Computed values

formula	symmetry	case	method	remark	result	observed
CaRhSn2	Cmcm, no. 63	-	r2SCAN	-	volume per atom 22 Å3/atom	-
SnSe5	C2/m	-	r2SCAN	doubtful	hole eff. mass (directional harmonic avg.) 0.484 mₑ	-
Ni5GaSe8	I-4m2, no. 119	P_Se defect (next to 1 Ga and 3 Ni), 1 in 16	HSE12s	-	near-Fermi-level density of states (DOS, window half-width ≈ 0.4 eV) 0.351 states/eV per atom	-
InGaTe3	Cmc21, no. 36	-	rev-vdW-DF2	-	volume per atom 32 Å3/atom	-
Hf3Co2Ni2Si5	Pmm2, no. 25	neutral V_Hf defect (site 2 of 2), 24-atom cell, from the pure elements	SevenNet-l3i5 (machine-learned potential)	-	formation enthalpy 3.5 eV	-
Zr2PtNi2	P4/mbm	Pd substituting for Pt, 1 in 6	PBEsol	-	near-Fermi-level density of states (DOS, window half-width ≈ 0.4 eV) 0.680 states/eV per atom	-
Hf2IrSi2	-	(100) film, about 8 Å thick (on the ordered crystal's own axes), with Co for the outermost Ir	PBEsol	-	net magnetization 0.1 μB per atom	-
YScAsSe	R3m	neutral Y vacancy, 52-atom cell, from the pure elements	PBEsol	-	formation enthalpy 2.9 eV	-
Sr2AuP	R3m, no. 160	-	r2SCAN	-	shear modulus (VRH average) 16.82 GPa; modulus of elasticity (Hill average) 43.10 GPa; elastic stiffness coefficient c11 60.33 GPa; elastic stiffness coefficient c12 23.81 GPa; elastic stiffness coefficient c13 19.17 GPa; elastic stiffness coefficient c33 52.41 GPa	-
CuAl4	I4/mmm, no. 139	-	PET-MAD-S 1.6 (machine-learned potential)	-	formation energy per atom -0.1 eV atom⁻¹	-
M-YTaO4	C2/c	K substituting for Y, 1 in 8	r2SCAN+D3(BJ)-ATM	-	net spin magnetic moment per cell 2 μB; largest local magnetic moment (spin contribution) 0.599 μB	-
Co4PdNi	Amm2, no. 38	(1 1 0) face, 5.4 Å film	PBEsol	-	vacuum work function 4.7 eV	-
La2SiO5	P21/c	Y substituting for La (8-fold site), 1 in 8	DD-PBE0	-	calculated largest energy gap near the Fermi level 7.192 eV; calculated energy gap between occupied and unoccupied states 7.192 eV	La2SiO5 (P21/c): optical gap 4.94 eV (undoped, indirect Tauc plot, diffuse reflectance)
HfMnO4	P2/c, no. 13	F_O defect (next to 2 Hf and 1 Mn), 1 in 16	PBEsol+U	not the ground state	net spin magnetic moment per cell 13 μB; largest local magnetic moment (spin contribution) 3.756 μB	-
Ti5Ni7	P-3m1, no. 164	-	MEAM (force field)	-	bulk modulus B_0 155 GPa	-
LiAlSe2	Pna21, no. 33	(0 1 0) face, 8.3 Å film	HSEsol	-	calculated direct gap E_g,dir 3.889 eV	bulk LiAlSe2 (Pna21): band gap 3.6 eV (powder, optical band gap)
La2PtCu3Al4	P-4m2, no. 115	Tl_Al defect (site 2 of 3), 1 in 16	SevenNet-0 (machine-learned potential)	-	substitution energy E_sub 0.9 eV	-
MoCo2Al	P4/mmm, no. 123	(1 1 0) face, 5.7 Å film	HSE06	-	near-Fermi-level density of states (DOS, window half-width ≈ 0.2 eV) 0.562 states/eV per atom	-
GdCuCd	P-62m, no. 189	(10-10) face, 6.4 Å film	PBEsol	-	mean distance to the closest neighbouring atom 2.758 angstrom; slab thickness d between the centres of the outermost atoms 4.953 angstrom; shortest interatomic distance 2.659 angstrom	-
BaAu2P4	Fddd	-	N12-SX	-	calculated direct gap E_g,dir 1.198 eV	-
Sc3InGaN5	Imm2, no. 44	(0 1 0) face, 9.0 Å film	PBEsol	-	surface energy 1.1 J/m2	-
GaAlB2As4	Amm2, no. 38	Hg_Ga defect, 1 in 4	PBEsol	doubtful	net spin magnetic moment per cell 0.193 μB; largest local magnetic moment (spin contribution) 0.027 μB	-
Mo2ReS5Te	Cm, no. 8	2D sheet, 2 layers	rVV10	-	near-Fermi-level density of states (DOS, window half-width ≈ 0.2 eV) 0.456 states/eV per atom	-
PtNi2Sn4	R-3m, no. 166	neutral Sn_i defect, 28-atom cell, from the pure elements	r2SCAN+SOC	doubtful: it includes the strain energy of another functional's geometry	formation enthalpy 2.6 eV	-